First-principles data

We ran DD-RSH-CAM with spin-orbit coupling on monoclinic AlGaO₃ and found that its calculated energy gap is 6.94 eV. As measured, AlGaO3 (alloy, R-3c) has a band gap of 6.45 eV (film, XPS energy-loss onset).
When the (111) surface of Pt2ZrSn (Fm-3m) is calculated with r2SCAN, the specific surface energy is 0.99 J/m2.
We ran r2SCAN+rVV10 on a (111)-oriented CsCl-type PtSc surface and found that its work function is 3.62 eV.
We ran VASP (PBEsol with hybrid band edges) on CuI with 10% CuBr, doped with 10^15 cm⁻³ S, grown at 180 °C with anion share 0.72 and found that its log10 of the free hole concentration p in cm⁻³ is 18.36, its acceptor energy level is 0.354 eV, its log10 of the number of compensating elementary charges per cm³ is 16.41, its log10 of the solid solubility limit in atoms/cm³ is 16.36 and its chemical-potential supersaturation is -0.0617 eV.
We ran VASP (PBE) on C in the Si(001) surface at a strain of −1.5% and Sb chemical potential Δμ = −0.45 eV and found that its surface formation energy is 0.801 J/m2, its Δμ at which the surface clears is -0.863 eV, its distance in Δμ to the closest phase boundary is 0.41 eV and its segregation energy E_seg is 0.218 eV.
When GaAs with 40% GaP, doped with 10^18.7 cm⁻³ Be and 10^18 cm⁻³ N, grown at 600 °C with anion share 0.4 is calculated with VASP (PBEsol) (remark: in holes, at the solubility limit), the common logarithm of the doping limit per cubic centimetre is 13.36.
When VRh3 (Pm-3m) is calculated with r2SCAN+rVV10, the V/N is 13.3 A^3/atom. As measured, it has a volume of 13.55 Å³/atom (diffraction).
When InSnF3 (P4/nmm) (against: Si) is calculated with G₀W₀@r2SCAN, the calculated electronic energy gap Eg in the G0W0 approximation is 5.12 eV.
When zirconium aluminum carbide (Zr₃Al₃C₅) (R3m, No. 160) is calculated with r2SCAN, the ρ is 5.11 g/cc, the formation energy with respect to competing phases is 29 meV per atom, the cohesive energy per atom is 6.65 eV per atom and the density of states at the Fermi level is 0.09 per eV per atom. Measurements on Zr3Al3C5 (P63/mmc) find a density of 5.02 g/cm³ (ceramic).
We ran HSE06 on UO₂Cl₂ (uranyl chloride) (Pnma, No. 62) and found that its calculated smallest direct band-gap energy Eg,dir is 3.43 eV.
When Sr₃GeO₅ (P4/ncc, No. 130) is calculated with r2SCAN, the Eb (hydrogenic donor) is 51.06 meV, the effective Bohr radius of a hydrogenic donor is 11.0 angstrom and the static dielectric constant for point-charge screening is 12.9.
We ran r2SCAN on Rb₂HfF₆ (rubidium hexafluorohafnate) (P3̄m1, No. 164) and found that its V/N is 17.1 A^3/atom. In the lab, it shows a volume of 17.43 Å³/atom (diffraction).